{"compound": "K3MoF6", "space_group": "Fm-3m", "system": "at 15 GPa", "method": "HSE06@PBE", "computed band gap [eV]": 3.37}
{"compound": "chalcopyrite ZnGeAs2", "space_group": "I-42d", "method": "PET-OMAD-S (machine-learned potential)", "elastic constant C44 [GPa]": 47.27, "Poisson's ratio (Hill average)": 0.263, "longitudinal speed of sound in a polycrystal [km/s]": 4.636, "transverse speed of sound in a polycrystal [km/s]": 2.630, "elastic Debye temperature [K]": 308.6, "observed": "transverse speed of sound = 2.73 km/s, Debye temperature = 263 K (from elastic constants)"}
{"compound": "Pb2TiVO6", "space_group": "P4/mmm", "method": "HSEsol", "net moment [μB/atom]": 0.10}
{"compound": "Nb6AlSiC4", "space_group": "P-6m2", "method": "PET-MAD-S 1.6 (machine-learned potential)", "lowest optical phonon at the zone centre (negative if imaginary) [cm⁻¹]": 75.45}
{"compound": "KNaAl2Te4", "space_group": "I422", "system": "+3% [001] uniaxial strain", "method": "GW (G0W0@PBE)", "computed smallest direct gap [eV]": 2.489}
{"compound": "CaF2-type CoSi2", "method": "r2SCAN", "lattice constant a [Å]": 5.313, "density [g/cm³]": 5.096, "mean distance to the nearest neighbour [Å]": 2.301, "shortest distance from Co to its first shell of neighbours [Å]": 2.301, "longest distance from Co to its first shell of neighbours [Å]": 2.301, "observed": "a = 5.36 Å (fluorite, 298 K), density = 4.9 g/cm³ (300 K)"}
{"compound": "Hf2WMo2C5", "space_group": "R-3m", "system": "(0001)-plane biaxial strain: -3%, cell clamped out of plane", "method": "PET-OMat-S (machine-learned potential)", "energy relative to the unstrained cell [meV/atom]": 45.54, "mean in-plane stress, positive in tension [GPa]": -23.21}
{"compound": "Cu2ZrBi2", "space_group": "P-3m1", "method": "PET-OMAD-S (machine-learned potential)", "remark": "without LO-TO splitting", "top optical phonon [cm-1]": 204}
{"compound": "LiFePO4", "space_group": "Fdd2", "system": "FM", "method": "PBE", "largest spin moment on one atom [μB]": 3.320, "observed": "LiFePO4 (olivine, orthorhombic, Pnma): ordered moment = 4.09 μB (for Fe, quoted from earlier work)"}
{"compound": "SnSi2Ge3", "space_group": "P3m1", "method": "r2SCAN", "bulk modulus [GPa]": 71}
{"compound": "bcc Sb", "method": "PBE", "density of states within about 0.2 eV of the Fermi level [states/eV per atom]": 0.638, "mean Fermi velocity [10⁵ m/s]": 13.94}
{"compound": "PdSi", "space_group": "Pnma", "system": "in the NiSi lattice", "method": "LDA", "density of states within about 0.4 eV of the Fermi level [states/eV per atom]": 0.196}